MnCoPd₂ intermetallic (C2/m) | PBEsol | volume per atom: 13.5 Å^3/atom
In2Ga2AlSb5 (I-4m2) | PET-OMat-S+D3(BJ) (machine-learned potential) | volume per atom: 31.2 Å^3/atom
LiCa₅Cd₅Sn intermetallic (Imm2) | MACE-MPA-0 (machine-learned potential) | volume per atom: 27.2 Å^3/atom
arsenic monoselenide (C2/c), 4.5 GPa | vdW-DF-C09 | volume per atom: 22.7 Å^3/atom [experimental value: AsSe (P21/c) at ambient pressure: volume = 26.61 Å³/atom (diffraction)]
barium cobalt platinum nitride Ba₂CoPtN (P4/mmm), 4 GPa | HSE06 | volume per atom: 22.0 Å^3/atom
TaMo6 (R-3m) | EAM (force field) | volume per atom: 15.9 Å^3/atom
Cr (P63/mmc) | MS0 | volume per atom: 11.5 Å^3/atom [experimental value: Cr (Im-3m): volume = 11.99 Å³/atom (diffraction)]
cesium scandium sulfide CsScS₂ (P6₃/mmc), 1 GPa | HSE06 | volume per atom: 25.3 Å^3/atom
CdAg₃ intermetallic (P6₃/mmc) | PBEsol | volume per atom: 17.3 Å^3/atom
Zr₂FeCoNi₂GaAl (Pmm2) | r2SCAN | volume per atom: 14.1 Å^3/atom
rock-salt zinc oxide (Fm3̄m), uniaxially strained by -0.5% along [111] | PBEsol+D3(BJ) | volume per atom: 9.5 Å^3/atom [experimental value: unstrained ZnO (P63mc): volume = 11.90 Å³/atom (293 K, diffraction)]
lithium silver lutetium selenide Li₃AgLu₄Se₈ (P3̄m1) | PBEsol | volume per atom: 21.7 Å^3/atom
Sb₄S₃ (R3̄m), +1% (0001) biaxial strain | BEEF-vdW | volume per atom: 28.1 Å^3/atom
α-sodium carbonate, -1% (0001) biaxial strain | r2SCAN | volume per atom: 11.9 Å^3/atom [experimental value: unstrained Na2CO3 (C2/m): volume = 11.52 Å³/atom (diffraction)]
Nb₂Mo₅ intermetallic (C2/m), +1.5% (001) biaxial strain | HSE06 | volume per atom: 16.3 Å^3/atom
NbW₂CoAl₂ intermetallic (Pmma) | AM05 | volume per atom: 14.5 Å^3/atom
Au₂In₄Sn intermetallic (I4mm), uniaxially strained by -1.2% along [001] | r2SCAN | volume per atom: 23.3 Å^3/atom
indium gallium aluminum antimonide In₂Ga₄AlSb₇ (R3m), +4.5% (112̄0) biaxial strain | PET-MAD-S 1.6 (machine-learned potential) | volume per atom: 32.7 Å^3/atom
titanium phosphide (Fm3̄m) | HSE06 | volume per atom: 15.1 Å^3/atom
TiPt₇ intermetallic (I4/mmm), -0.5% (001) biaxial strain | PET-OMat-S (machine-learned potential) | volume per atom: 15.4 Å^3/atom
Al₆GaP₄As₃ (R3m), +0.8% (0001) biaxial strain | PBEsol | volume per atom: 21.7 Å^3/atom
C₆H₁₀F₆N₂Si (P2/c), 2 GPa | rVV10 | volume per atom: 8.6 Å^3/atom [experimental value: C6H10F6N2Si (P2/c) at ambient pressure: volume = 9.40 Å³/atom (100 K, diffraction)]
TiNb₆Ga intermetallic (Amm2) | MACE-MPA-0 (machine-learned potential) | volume per atom: 17.6 Å^3/atom
zirconium tantalum carbide Zr₃Ta₄C₇ (R3m), -3% (0001) biaxial strain | MACE-MPA-0 (machine-learned potential) | volume per atom: 11.5 Å^3/atom
C₁₀H₁₀AgN₂S₈ (P1̄) | optB88-vdW | volume per atom: 13.2 Å^3/atom
scandium niobate (C2/c) | SCAN+rVV10 | volume per atom: 10.9 Å^3/atom
calcium nickel silicide CaNiSi₂ (Cmcm) | r2SCAN | volume per atom: 16.7 Å^3/atom
yttrium palladium bismuth phosphide Y₂Pd₁₂BiP (I4/mmm) | SevenNet-0 (machine-learned potential) | volume per atom: 17.2 Å^3/atom
SnCd₃STe₃ (P3m1), -1.6% (112̄0) biaxial strain | MS0 | volume per atom: 33.1 Å^3/atom
Nb₈Re intermetallic (I4/mmm), 8 GPa | r2SCAN | volume per atom: 16.9 Å^3/atom
Zr₄Ni₄LiAg intermetallic (P4/m) | SOGGA | volume per atom: 16.1 Å^3/atom
scheelite-type NaO₄I, +0.5% (001) biaxial strain | LDA | volume per atom: 13.1 Å^3/atom [experimental value: unstrained NaO4I (I41/a): volume = 14.18 Å³/atom (diffraction)]